| Compound | Symmetry | Case | Theory | Remark | Computed electronic band gap [eV] | lab value |
|---|---|---|---|---|---|---|
| ordered LuScS2Br0.5Cl1.5 | Fmm2 | - | HSE06+D3 | - | 3.3 | - |
| Cd2MnI5Cl | Cm | - | PBEsol+DMFT | - | 2.8 | - |
| Mg2Y2Au2AgZn | P-4m2 | lattice fixed to that of Mg2Sc2Au2AgZn | HSEsol | - | 0.0 | - |
| Sr2SnO4 | Cmce | - | DD-RSH-CAM | - | 6.3 | optical gap 4.6 eV (roughly, at an unstated temperature, by optical absorption) |
| magnesite (MgCO3) | R-3c | under 10 GPa | DD-r2SCANH | - | 9.5 | - |
| ordered HgBr0.5I0.5 | P42cm | - | HSE06+D3(BJ) | - | 0.0 | - |
| Hf2GaSb3 | P-4m2 | at 6 GPa | DFT-HSE06 | - | 0.0 | - |
| ZnAl2Se4 | I-42m | - | LC-ωPBE | - | 7.8 | ZnAl2Se4 (I-4): band gap 3.52 eV (13 K, optical energy gap) |
| ordered Mg0.2Zn0.8S0.6Se0.4 | R3m | - | DFT-HSE06 | - | 2.7 | - |
| Cs5HBrF3 | Cm | - | DD-RSH-CAM+SOC | - | 6.4 | - |
| NiIn2 | I4/mcm | - | DFT-r2SCAN | - | 0.0 | - |
| BaHfS3 | Cmmm | - | DFT (LDA) | - | 0.7 | - |
| ordered Hf0.5Zr0.5O2 | Pmmn | (2+2) SL | PBE0 | - | 6.7 | - |
| HgIn4As4Te | R3m | - | HISS | - | 0.4 | - |
| TaNbNi2 | P4/mmm | on the lattice of TaNbRu2 | DFT (LDA) | - | 0.0 | - |
| Ca2SnF8 | C2/m | +1.5% [010]/[001] shear strain | DFT-HSE06 | - | 7.1 | - |
| AgCu2VSe4 | P-42m | - | TM | - | 0.8 | - |
| AgZr2Au3 | P4/mmm | - | DFT-HSE06 | - | 0.0 | - |
| AgInS2 | P-4m2 | - | PBEsol+D3(BJ) | - | 0.2 | AgInS2 (phase not stated): band gap 1.95 eV |
| chalcopyrite-type ZnSnSb2 | - | - | DFT-HSE06 | - | 0.5 | band gap 0.4 eV (chalcopyrite) |
| Cu2PbSe2Te | Imm2 | - | optB88-vdW | - | 0.0 | - |
| Ti2Ru3PtAl2 | I-4m2 | - | AM05 | - | 0.0 | - |
| ZnN6 | P21/c | -1.5% axial strain in the [010] direction | HSE06+D3(BJ) | - | 5.0 | - |
| Na5HBr3F | Cm | - | DFT-PBEsol | - | 3.6 | - |
| HgTl2F2 | I4/mmm | - | DFT-HSE06 | - | 1.5 | - |
| Hf2TiNbN4 | P2/m | - | HSE03 | - | 0.0 | - |
| YNbO4 | F-43m | - | DD-RSH-CAM | - | 9.0 | YNbO4 (C2/c): band gap 4.1 eV |
| gamma-GeSi2N4 | - | under 5 GPa | DFT-PBEsol | - | 3.3 | - |
| ordered In0.25Ga0.25Al0.5P | P-42m | - | DFT-HSE06 | - | 2.3 | - |
| Se | I4/mmm | - | HSE06+D3(BJ) | doubtful: the cell's symmetry or starting geometry may have kept it from a lower structure | 0.0 | Se (hexagonal selenium, P3121): band gap 1.8 eV (quoted experimental value) |
| ZnInGaS4 | I-4 | - | GW (G0W0@r2SCAN) | - | 3.3 | - |
| ordered TiGe0.5Si1.5 | C2 | - | HSE03+SOC | - | 0.0 | - |